DFT results

With HSE12s, we obtain for cubic Heusler MnNi2Ga (remark: doubtful) a lowest zone-center optical phonon frequency (negative if imaginary) of 190.8 1/cm. With r²SCAN, we obtain for Rb2HfBr4I2 (space group C2/m) (+2.4% uniaxial strain along [010]) a static relative permittivity of 7. Calculations on intermetallic Hg3Cu (space group Pm-3m) with WC yield a N(E) within ~0.4 eV of E_F of 0.366 states/eV per atom. Calculations on intermetallic PdAu2Zn2 (space group R-3m) (biaxial ε_∥ = -0.5%, (0001) plane) with HSE06 (remark: without LO-TO splitting) yield a highest Γ-point phonon frequency of 180 1/cm. Calculations on the barium lanthanum tantalum oxide Ba2LaTaO6 (space group C2/m) with DSH yield a calculated direct gap E_g,dir of 6.434 eV. With PBEsol, we obtain for the calcium magnesium carbide CaMgC3 (space group Pmn2_1) an average volume per atom of 14 Å3/atom. Calculations on MgHg4SeTe4 (space group Imm2) (at 2 GPa) with HSE06 yield a calculated VBM–CBM gap of 0.4 eV. Calculations on Si2SnGe (space group Cc) (-2% strain applied along the [001] axis) with LDA yield an average volume per atom of 23 Å3/atom. With HSE06+D3, we obtain for C2F4 (space group P21/c) a longest F bond length in the first coordination shell of 1.318 Å. Calculations on Li2ZnGeS2Se2 (space group C2) with MS-PBEl (remark: doubtful) yield a hole eff. mass (directional harmonic avg.) of 0.694 m_0. Calculations on orthorhombic perovskite YInO3 (biaxial ε_∥ = +3%, (001) plane) with HSE06 yield a calculated direct gap E_g,dir of 4.040 eV, a total energy per atom referenced to zero strain of 18.77 meV atom⁻¹ and an average in-plane stress (tensile positive) of 7.484 GPa. Calculations on ZnTeO4 (space group P2/c) (+3.6% equibiaxial strain in (010), other strain components zero) with DD-PBE0+SOC yield a calculated direct gap E_g,dir of 3.137 eV. Calculations on the hafnium tantalum vanadium carbide Hf2TaVC4 (space group I4/mmm) with PBEsol (remark: without LO-TO splitting) yield a highest Γ-point phonon frequency of 727 1/cm. With PBEsol, we obtain for the niobium tungsten vanadium germanide NbWV2Ge2 (space group P4mm) a lowest zone-center optical phonon frequency (negative if imaginary) of 82.84 1/cm. With HSE06, we obtain for the yttrium molybdenum germanide YMoGe (space group P4/nmm) a lowest zone-center optical phonon frequency (negative if imaginary) of 107.9 1/cm. Calculations on Zr6Si2Al (space group P-62m) (using the Zr6Ga2Al cell parameters) with LDA yield a N(E) within ~0.2 eV of E_F of 1.115 states/eV per atom. With PBEsol, we obtain for intermetallic Ta3Ag (space group Pm-3n) an average volume per atom of 17 Å3/atom. With optB88-vdW, we obtain for intermetallic Au2Ag8InSn (space group Cm) a formation energy of 0.0 eV/atom. Calculations on the magnesium platinum silicide MgPt2Si2 (space group C2/m) with AM05 yield a formation energy of -0.7 eV/atom. Calculations on intermetallic NbMo3 (space group P4_2/mmc) with HSE06 yield a N(E) within ~0.2 eV of E_F of 0.583 states/eV per atom. Calculations on Ga2AlBP4 (space group P3m1) with LDA yield an average volume per atom of 18 Å3/atom. With MACE-MPA-0 (machine-learned potential), we obtain for the hafnium niobium titanium nitride HfNb2Ti3N6 (space group P312) a VRH shear modulus G of 133.5 GPa, a Young's modulus (Voigt–Reuss–Hill average) of 347.6 GPa, a second-order elastic constant C11 of 473.3 GPa, a second-order elastic constant C12 of 172.9 GPa, a second-order elastic constant C13 of 196.8 GPa and a second-order elastic constant C33 of 570.6 GPa. With PET-MAD-S 1.6 (machine-learned potential), we obtain for the lithium calcium silver iodide LiCa2AgI6 (space group R3) a VRH shear modulus G of 8.97 GPa, a Young's modulus (Voigt–Reuss–Hill average) of 23.67 GPa, a second-order elastic constant C11 of 32.62 GPa, a second-order elastic constant C12 of 15.62 GPa, a second-order elastic constant C13 of 16.19 GPa and a second-order elastic constant C33 of 34.61 GPa. With r²SCAN, we obtain for intermetallic TaRu (space group Cmmm) an average volume per atom of 16 Å3/atom. As measured, TaRu (P4/mmm) has a volume of 15.79 Å³/atom (diffraction).